Computed values

With PBE, we obtain for tetragonal RuCuAl₄ (P4/nmm) an atomic volume of 16.6 Å^3/atom.

Calculations on orthorhombic ScPb₂TaO₆ (Pmm2) with LAK (remark: doubtful: it includes the strain energy of another functional's geometry) yield a ΔH_f of -2.72 eV atom⁻¹.

Experimentally, unstrained Tc (P63/mmc) has a band gap of 0 eV (a metal, no gap). Calculations on hcp technetium (+1.2% uniaxial deformation along [1-100]) with WC+SOC yield a theoretical energy gap of 0.00 eV.

With PET-OMat-S (machine-learned potential), we obtain for ZrTaNbVC4 (R3m) a ΔH_f of -0.61 eV atom⁻¹.